DFT results

* orthorhombic Al1 N3 Sc2 (Immm, no. 71): DFT-HSE06 lattice constant a 3.066 Å, lattice constant b 4.433 Å, lattice constant c 9.186 Å, density 4.227 g/cm³, mean distance to the nearest neighbour 2.128 Å, shortest distance from Al to its first shell of neighbours 2.094 Å
* cubic Hg7 Sn1 (Fm-3m, no. 225): DFT-HSE06 (remark: without LO-TO splitting) highest zone-center phonon 85 cm⁻¹
* monoclinic Hg1 O1 Sb1 Se1 (C2, no. 5): DFT-r2SCAN (remark: doubtful: this method may have relaxed the cell to another structure than the given one) mean electronic relative permittivity 8.465
* MnSi2 (I4/mcm): DFT-r2SCAN density of states within about 0.2 eV of the Fermi level 0.511 states/eV per atom
* tetragonal Pb1 S1 (P4/nmm, no. 129): DFT (LDA) volume 24.2 Å³ per atom; vs measured: Pb1 S1 (Fm-3m): volume 25.86 Å³/atom (120 K, diffraction)
* In7P2As4Sb (R3m): DFT-r2SCAN (remark: without LO-TO splitting) highest zone-center phonon 318 cm⁻¹
* monoclinic Cu1 In1 Sr1 (C2/m, no. 12), in the SrAgIn lattice: DFT-PBEsol phonon-limited resistivity at 300 K 51.1 μΩ cm
* SrMoF6 (P312), +1.6% biaxial strain in the (11-20) plane: DFT-HSE06 volume 17.5 Å³ per atom
* LaLuV2O8 (I-4m2): PET-MAD-S 1.6+D3(BJ) (machine-learned potential) bulk modulus 120 GPa
* rhombohedral Al1 In3 N5 Sc1 (R3m, no. 160), uniaxially strained by +2% along [1-100]: DD-RSH-CAM theoretical band gap 1.57 eV
* tetragonal Ag1 In3 (P4/mmm, no. 123): DFT-PBEsol mean Fermi velocity 10.24 10⁵ m/s, Drude plasma energy (mean over directions) 8.435 eV, Drude plasma energy (in the basal plane) 9.018 eV, Drude plasma energy (along c) 7.126 eV, resistivity times mean free path, ρλ (mean over directions) 9.195 10⁻¹⁶ Ω m², resistivity times mean free path, ρλ (in the basal plane) 8.249 10⁻¹⁶ Ω m²
* orthorhombic Ca1 In4 La1 (Imm2, no. 44), [100] axis strained by -3%, remaining dimensions unchanged: r2SCAN+D3(BJ)-ATM theoretical band gap 0.00 eV
* Y2RhAuAl4 (Amm2): DFT-PBEsol formation energy -0.78 eV per atom
* tetragonal Cd1 Mg2 Te4 Zn1 (P-4m2, no. 115): DFT-r2SCAN static dielectric constant 8.9
* orthorhombic Na1 S1 Te1 Y1 (Cmmm, no. 65): DFT-r2SCAN theoretical band gap 1.51 eV
* triclinic Hf1 Pb1 Se3 (P-1, no. 2): DFT-HSE06 (remark: doubtful: two programs disagree under PBEsol) volume 29.5 Å³ per atom
* RuIn3 (P42/mnm), +2.4% uniaxial strain along [110], other dimensions held: DFT-PBEsol (remark: without LO-TO splitting) highest zone-center phonon 243 cm⁻¹
* cubic C6 N6 Na2 Ru1 Zn1 (Fm-3m, no. 225): DFT-HSE06 theoretical smallest direct gap 4.212 eV
* Al4PAs3 (P-4m2), +1% biaxial strain in the (001) plane: DFT-PBEsol energy relative to the unstrained cell 1.476 meV/atom, mean in-plane stress, positive in tension 1.082 GPa
* monoclinic Hg1 In4 Se1 Te2 (P2/m, no. 10): DFT (LDA) (remark: doubtful: it includes the strain energy of another functional's geometry) formation energy -0.25 eV per atom
* cubic Cu1 La1 Y1 Zn1 (F-43m, no. 216): AM05 volume 22.4 Å³ per atom
* tetragonal In2 Ni1 Pd1 (P4/mmm, no. 123): PET-OMat-S (machine-learned potential) shear modulus (Hill average) 33.60 GPa, Young's modulus (Hill average) 91.44 GPa, elastic constant C11 166.8 GPa, elastic constant C12 63.15 GPa, elastic constant C13 98.17 GPa, elastic constant C33 133.1 GPa
* orthorhombic Cd3 S1 Se4 Zn2 (Imm2, no. 44), under biaxial strain of +1.5% in the (001) plane: DFT-PBEsol (remark: without LO-TO splitting) highest zone-center phonon 281 cm⁻¹
* rhombohedral Bi2 Ca1 Zr1 (R-3m, no. 166), uniaxially strained by -2.4% along [1-100]: DFT-r2SCAN volume 29.8 Å³ per atom